First-principles data

crystal & symmetry & system & method & remark & result & expt. \\
\hline
orthorhombic TaYN$_{2}$O & Fmmm & - & mBEEF & doubtful & electron effective mass 0.42 m_e & - \\
tetragonal AlTi$_{2}$SmN & P4/mmm & - & PBEsol & - & magnetic moment 1.2 μB/atom & - \\
ZrRhGa & P-62m & - & PBEsol & - & volume 17 Å³/atom & - \\
rhombohedral Al$_{4}$CdP$_{4}$Te & R3m & constrained to the CdAl$_{4}$P$_{4}$Se lattice & PBE0-1/3 & - & calculated smallest direct gap 2.978 eV & - \\
orthorhombic Pd$_{4}$Hf$_{3}$Si$_{4}$ & Immm & - & HSE12s & - & calculated band gap 0.0 eV & - \\
monoclinic WVHf$_{2}$C$_{4}$ & C2/m & - & PBEsol & - & formation energy -0.6 eV/atom & - \\
hexagonal PdCaP & P6$_{3}$/mmc & (10$\bar{1}$0) biaxial strain, ε = -1% & PBEsol & - & volume 19 Å³/atom & - \\
cubic In$_{2}$Au & Fm$\bar{3}$m & (110) biaxial strain, ε = -1.5% & HISS+SOC & - & volume 23 Å³/atom & unstrained In2Au (Fm-3m): volume 22.91 Å³/atom (diffraction) \\
ZrPd2Cu & I4/mmm & -4.5% biaxial strain in the (110) plane, other dimensions held & EAM (force field) & doubtful: it relaxed to a cell whose proportions differ from the given one's by over 8% & energy relative to the unstrained cell 83.89 meV/atom; mean in-plane stress, positive in tension -21.05 GPa & - \\
CoSnF6 & I4/m & spins ferromagnetic & PBEsol & doubtful: the run may have ended in a false, metastable or unconverged electronic or spin state & formation energy -2.1 eV/atom & - \\
monoclinic C$_{2}$H$_{4}$N$_{2}$Se$_{2}$ & P2$_{1}$/c & under 2 GPa pressure & HSE06+D3 & - & lattice constant a 3.869 Å; lattice constant b 7.766 Å; lattice constant c 8.282 Å; density 2.941 g/cm³; mean distance to the nearest neighbour 1.206 Å; shortest distance from H to its first shell of neighbours 1.031 Å & - \\
monoclinic In$_{3}$Ag$_{2}$Y$_{2}$ & C2/m & - & r2SCAN+rVV10 & - & formation energy -0.4 eV/atom & - \\